DFT results

ordered IrPtGe0.5Si1.5 (space group Pm) by WC (remark: doubtful: it includes the strain energy of another functional's geometry) → formation energy -0.69 eV per atom
lithium tantalate (space group Cmcm) by PBEsol → formation energy -2.59 eV per atom; vs experiment: LiTaO3 (hexagonal, R3c): formation enthalpy = -1419.2 kJ/mol (298 K)
hexagonal cadmium sulfide by PBEsol (remark: without LO-TO splitting) → highest zone-center phonon 295 cm⁻¹; vs experiment: CdS (F-43m): highest zone-centre phonon = 246 cm⁻¹ (film, 4.1 nm, 100 K, in situ resonant Raman)
HfNb (space group R-3m), in the unit cell of TiNb by PBE → density of states within about 0.2 eV of the Fermi level 1.298 states/eV per atom, mean Fermi velocity 5.377 10⁵ m/s
Er2Fe4Mn13 (space group R3m) by PBE → volume 13.1 Å³ per atom
ordered Ba0.5Sr0.5ZrO3 (space group R3m) by LDA → volume 14.0 Å³ per atom
In2SeS, sheet, +1.5% biaxial strain in its plane by HSE06@PBE → calculated smallest direct gap 2.356 eV
WTe2, sheet, +3% uniaxial strain along a shortest lattice vector, other dimensions held by HSE06@PBE → electron affinity 3.37 eV
B3N4Sc (space group C2/m) by LDA → volume 8.4 Å³ per atom
Al4As6Ga3P (space group Cm), biaxially strained by -2% in the (100) plane by PBE → energy relative to the unstrained cell 9.114 meV/atom, mean in-plane stress, positive in tension -3.148 GPa
dicobalt silicide (space group Fm-3m), magnetic moments reversed on every other (001) plane by PBE → largest spin moment on one atom 0.000 μB, energy relative to the ferromagnetic start 2.44 meV per Co atom
aragonite-type lead carbonate, in the unit cell of CaCO3 by SCAN → electron effective mass 0.48 electron masses
hafnium tetrachloride (space group P2/c) by r2SCANh → calculated band gap 5.07 eV
AlMo2Re2Zn (space group Cm), biaxially strained by +2.4% in the (100) plane by revPBE → density of states within about 0.2 eV of the Fermi level 0.598 states/eV per atom
InGaAl2O6 (space group R3) by PBE → formation energy -2.30 eV per atom
ordered Mg0.375Cd0.5Hg0.125Te (space group Pm) by MACE-MPA-0 (machine-learned potential) → formation energy -0.60 eV per atom
cesium thallium trichloride (space group Fm-3m) by GLLB-SC → electron effective mass 0.34 electron masses
Zr3Cu4Ge2 (space group P-62m), +2% uniaxial strain along [1-100] by WC → density of states within about 0.2 eV of the Fermi level 0.385 states/eV per atom
ordered PbS0.75Se0.25, 2D form by LDA (remark: doubtful) → electron affinity 3.66 eV
kieserite-type H2MgO5Se (space group C2/c) by PBE → calculated band gap 3.42 eV
CoHfSi4 (space group Amm2) by PBEsol → density of states within about 0.2 eV of the Fermi level 0.511 states/eV per atom
C2HfSi (space group R3m) by PET-OMat-S (machine-learned potential) (remark: without LO-TO splitting) → highest zone-center phonon 763 cm⁻¹
rock-salt vanadium carbide by PBEsol (remark: without LO-TO splitting) → highest zone-center phonon 567 cm⁻¹
rutile MgF2 (space group P42/mnm) by PET-OMat-S+D3(BJ) (machine-learned potential) → volume 11.1 Å³ per atom; vs experiment: volume = 10.73 Å³/atom (diffraction)
O8TaV3 (space group Cmmm), biaxially strained by +0.8% in the (100) plane by PBEsol (remark: doubtful: the average over energy may be far from the value at the Fermi level itself, and can even change the other way) → density of states within about 0.4 eV of the Fermi level 0.443 states/eV per atom, spin polarisation near the Fermi level 91.96 %
yttrium sesquicarbide (space group I-43d), under biaxial strain of +2.25% in the (001) plane, other dimensions fixed by r2SCAN → density of states within about 0.4 eV of the Fermi level 0.335 states/eV per atom, energy relative to the unstrained cell 12.80 meV/atom, mean in-plane stress, positive in tension 6.250 GPa
O5WZr (space group Pmm2) by PBE → density 6.007 g/cm³, mean distance to the nearest neighbour 1.888 Å, lattice constant a 3.846 Å, lattice constant b 8.203 Å, lattice constant c 6.223 Å, mean distance from the Zr site to its 5 nearest neighbours 2.071 Å
LaZn (space group Pm-3m) by PET-OMAD-S (machine-learned potential) → elastic constant C11 45.09 GPa, elastic constant C12 53.06 GPa, elastic constant C44 29.65 GPa
Bi2Na2O3Se (space group Imm2) by HSE06@PBE → calculated band gap 2.16 eV
CdCu2O4 (space group Fd-3m) by SevenNet-0 (machine-learned potential) (remark: without LO-TO splitting) → highest zone-center phonon 572 cm⁻¹
Ge2InScTe5 (space group P3m1) by r2SCAN (remark: doubtful) → density of states within about 0.2 eV of the Fermi level 0.131 states/eV per atom
BiSb3Se3Te3, 2D form by PBE (remark: doubtful) → hole mass (harmonic mean over directions) 0.312 m_e